Formula	Symmetry	Case	Theory	Remark	Result	expt.
ordered SnSe0.5Te0.5	R-3m	same cell size and shape as Pb2SeTe	DFT (PBE)	-	Hill-averaged shear modulus G_H 24.05 GPa; modulus of elasticity (Hill average) 57.53 GPa; C11 61.77 GPa; C12 13.72 GPa; C13 19.78 GPa; C33 54.14 GPa	-
monoclinic NiWO4	-	+1.2% [100] uniaxial strain	DFT (PBE)	-	magnetization M 0.3 Bohr magnetons per atom	-
HfNb2N3	P-3m1	-	DFT (PBEsol)	-	E_f -1.4 eV atom⁻¹	-
Ga2Al3P3As2	R3m	-	PBEsol+D3	-	m_h* (harmonic average over directions) 0.232 m₀	-
MgS	P6_3mc	-2.4% (0001) biaxial strain	HSE06@PBE	-	theoretical electronic band gap 4.7 eV	-
CaSrHf2O6	Pmm2	-	DFT (r2SCAN)	-	m_e* 0.66 m₀	-
InAlPAs	Pmm2	[100], [001] shear strain component = +1.5%	DFT (PBEsol)	-	lowest ω_opt(Γ) (< 0 if imaginary) 76.27 1/cm	-
wurtzite CdSe	P6_3mc	-	PET-MAD-S 1.6 (machine-learned potential)	without LO-TO splitting	ω_max(Γ) 183 1/cm	-
NiAs-type NiBi	-	+1% [0001] uniaxial strain	r2SCAN+SOC	-	mean atomic volume 19 Å³/atom	-
CdHf5	P-62m	-	DFT (PBE)	-	mean atomic volume 22 Å³/atom	-
Pt3TeS2Se3	-	two-dimensional crystal	PBE0@PBE	-	theoretical electronic band gap 2.5 eV	-
ordered In0.4Ga0.6As	I-4m2	-	DFT (LDA)	without LO-TO splitting	ω_max(Γ) 268 1/cm	In0.4Ga0.6As (alloy, F-43m): highest zone-centre phonon 260 cm⁻¹ (far-infrared reflectivity)
Cs2NaAlF6	Fm-3m	-	CHGNet 0.3.0 (machine-learned potential)	-	bulk modulus K 44 GPa	-
Bi2Te3	-	two-dimensional crystal	DFT (r2SCAN)	-	EA 4.4 eV	-
Ba2TiVS6	P-3m1	-2% (0001) biaxial strain	DFT (r2SCAN)	-	maximum local spin moment 0.650 μB	-
FeBr2	-	two-dimensional crystal, in-plane ε_xx = ε_yy = +3%	RPBE	-	theoretical electronic band gap 0.0 eV	-